Calculated properties

Formula; Space group; System; expt.; Functional; Remark; Result
Ge2C3; I-4m2; on the lattice of Si2C3; -; HSE06; -; calculated E_g (direct) 1.778 eV
K2ThSnSeS3; Pm; -; -; PET-MAD-S 1.6+D3(BJ) (machine-learned potential); -; E_form -1.63 eV atom⁻¹
silver gallium disulfide; P3m1; -; AgGaS2 (I-42d): volume = 21.30 Å³/atom (diffraction); r2SCAN; -; atomic volume 18.9 Å³/atom
CeSH; P6_3/mmc; on the lattice of CeSeH; -; PBEsol; -; "average nearest-neighbor distance ⟨d_NN⟩ 2.521 Å; average S-site bond length (12 nearest neighbors) 2.995 Å"
SrSnF6; P312; -; -; SevenNet-l3i5 (machine-learned potential); without LO-TO splitting; highest-frequency Γ mode without LO–TO splitting 541 cm⁻¹
Hg4MgS4Te; Imm2; -; -; HSE06; -; calculated energy gap 0.36 eV
Fe3GaPb2; P6/mmm; -; -; MACE-MPA-0 (machine-learned potential); -; "arithmetic mean of the Voigt and Reuss shear moduli 39.50 GPa; E_Hill 103.1 GPa; single-crystal elastic constant C11 168.5 GPa; single-crystal elastic constant C12 95.01 GPa; single-crystal elastic constant C13 39.30 GPa; single-crystal elastic constant C33 132.6 GPa"
TaNbPd2; P4mm; on the lattice of TaVPd2; -; HSE06; -; calculated energy gap 0.00 eV
BeHg3S4; P-43m; -; -; vdW-DF3-opt2; -; alloy formation enthalpy from the F-43m parent compounds BeS and HgS 42.35 meV per atom
MgCdZnS3; Cm; -; -; PET-OMAD-S (machine-learned potential); -; E_form -0.95 eV atom⁻¹
Sr3AsBr3; Pm-3m; -; -; LDA; without LO-TO splitting; highest-frequency Γ mode without LO–TO splitting 160 cm⁻¹
Cu3Au-type TiIr3; -; at 20 GPa; TiIr3 (Pm-3m) at ambient pressure: volume = 14.21 Å³/atom (diffraction); r2SCAN; -; atomic volume 13.5 Å³/atom